Calculated properties

[DFT (PBEsol)] rutile HfO2 (space group P42/mnm): formation energy = -3.58 eV per atom [experiment: HfO2 (phase not stated): formation enthalpy = -266 kcal/mol (298 K)]
[DFT (PBEsol)] PtSn4 (space group Ccce), +1% biaxial strain in the (001) plane: volume = 23.6 Å³ per atom [experiment: unstrained PtSn4 (Ccce): volume = 23.39 Å³/atom (diffraction)]